First-principles data

Formula	Space group	System	Functional	Remark	Result	expt.
Li2EuTe2	P-3m1	face: (0 0 1)	r²SCAN+rVV10, with faces that PET-OMat relaxed and DFT didn't	-	formation energy of a 5 nm particle, from slabs that a learned potential alone relaxed -1.428 eV per atom	-
TiN: the TiN(001) surface with 2 O and 1 H added, and 1 N removed, structure 94483c	-	-	PBEsol	-	energy from the start -0.55 eV	-
La3Al	Pm-3m	(111) surface	r²SCAN+rVV10	-	work function 3.13 eV	-
Si: the Si(001) surface with 1 Br, 1 Cl, 1 Si and 1 H added, structure b08bd3	-	-	r2SCAN meta-GGA	-	energy from the start -0.53 eV	-
TlCuBeSe₂	Cmme	-	r2SCAN meta-GGA	-	volume 20.8 Å³ per atom	-
SrPd₃	Pm3̄m	-	r2SCAN meta-GGA	-	net magnetic moment 0.00 μB per atom	-
W₂O₂Se₅ (010) surface	C2/c	-	r²SCAN+rVV10	-	ionization potential 6.03 eV	-
N,N,N′,N′,N′′,N′′,1-heptamethylsilanetriamine at 400 °C	-	-	B3LYP-D3(BJ) energies with OrbMol vibrations in transition-state theory and a hole-coating simulation	-	log10 of the slower surface's coated share -7.19	-
L21 Cu₂MnAl	-	-	r2SCAN meta-GGA	-	formation energy -0.23 eV per atom	-
scandium oxide fluoride	R3̄m	-	r²SCAN+rVV10	-	volume 10.7 Å³ per atom	ScOF (P21/c): volume 11.46 Å³/atom (diffraction)
Na₃InCl₆	P2₁/c	-	HSE06 hybrid DFT	-	calculated band gap 5.19 eV	-
KVO3	Pbcm	-	r2SCAN meta-GGA	-	electron self-trapping energy 0.69 eV; depth of the self-trapped electron's level 1.68 eV; depth of the level of an electron self-trapped on V 1.68 eV	-
Ac₂RuAl	Pmmn	-	r²SCAN+rVV10	-	density 8.36 g/cm³; energy above competing phases 96 meV/atom; cohesive energy 4.80 eV/atom; states at Fermi level 0.77 per eV per atom	-
BaCu₂S₂	C2/m	gap: HSE06, wavelength: 589, thickness: 500	r²SCAN with independent particles and HSE06's gap	-	electronic permittivity by independent particles 6.55	-
copper disulphide	Pnnm	-	r2SCAN meta-GGA	-	net magnetic moment 0.00 μB per atom	-
PbFCl-type europium oxide chloride	P4/nmm	-	r2SCAN meta-GGA	the magnetic order is undecided	largest atomic moment 6.00 μB; magnetisation 1.31 T; size of the spin polarisation at Fermi level 100 %; lead of parallel spins over the best other order 1 meV per magnetic atom	-
Gd₃Ni₂	C2/m	-	r2SCAN meta-GGA	-	largest atomic moment 7.25 μB; magnetisation 2.33 T; size of the spin polarisation at Fermi level 15 %; lead of parallel spins over the best other order 11 meV per magnetic atom	net moment 4.2 μB/atom (at 5 K, by magnetisation, on a polycrystal)
Y₂ZnO₃S	P6₃mc	-	r2SCAN meta-GGA	-	density 4.94 g/cm³; energy above competing phases 65 meV/atom; cohesive energy 6.01 eV/atom	-
NaGaF₄	Cmcm	-	r2SCAN meta-GGA	-	density 3.61 g/cm³; energy above competing phases 14 meV/atom; cohesive energy 4.20 eV/atom	-
CdBrCl	Pnma	Hᵢ defect	the study of a defect (r²SCAN+rVV10, against HSE06's band edges)	-	defect's formation energy in mid-gap, under the growth that favours it 1.28 eV	-
CsRhPtPb₂	C2/m	-	GGA-PBE	-	net magnetic moment 0.00 μB per atom	-
AgTe	Fm3̄m	-	r2SCAN meta-GGA	-	volume 24.7 Å³ per atom	AgTe (Pnma): volume 25.74 Å³/atom (diffraction)
CaIrSi	P2₁3	-	r2SCAN meta-GGA	-	volume 21.1 Å³ per atom	-
CaMg₂As₂	P3̄m1	-	r²SCAN+rVV10	-	volume 23.0 Å³ per atom	volume 23.26 Å³/atom (diffraction)
Mg₂Hf₃	P3̄m1	face: (0 0 1)	r²SCAN, with faces that a learned potential relaxed and DFT didn't	-	formation energy of a 5 nm particle, from slabs that a learned potential relaxed and DFT didn't 0.297 eV per atom	-
Ba3PtO	Pnma	(101) surface	r²SCAN+rVV10	-	work function 2.45 eV	-
orthorhombic Au₂Pb	-	-	r2SCAN meta-GGA	-	formation energy -0.06 eV per atom	Au2Pb (Fd-3m): formation enthalpy -9.29 kJ/mol (at 298 K, by solution calorimetry in liquid lead)
HfO2: monoclinic HfO2 with 1 Ag, 1 F and 1 H added, in charge state +2, structure fe22c6	-	-	PBEsol	-	energy from the start -0.17 eV	-
Mg₂Cu₂GaAl	Ama2	-	r2SCAN meta-GGA	-	volume 15.3 Å³ per atom	-
TbNi₄Sn (100) surface	F4̄3m	-	PET-MAD, on a structure that it relaxed and DFT didn't	-	adsorption energy of C by a learned potential, which relaxed the structure 1.99 eV; adsorption energy of O by a learned potential, which relaxed the structure -0.81 eV; adsorption energy of C less that of O by a learned potential, which relaxed the structure 2.80 eV	-
La₄Ir₁₆B₁₆H	P4̄	ISPIN = 1	r2SCAN meta-GGA	-	density 13.37 g/cm³; cohesive energy 6.83 eV/atom; states at Fermi level 0.239 per eV per atom	-
AlBO3	P21/c	-	r2SCAN meta-GGA	-	calculated band gap 7.17 eV	-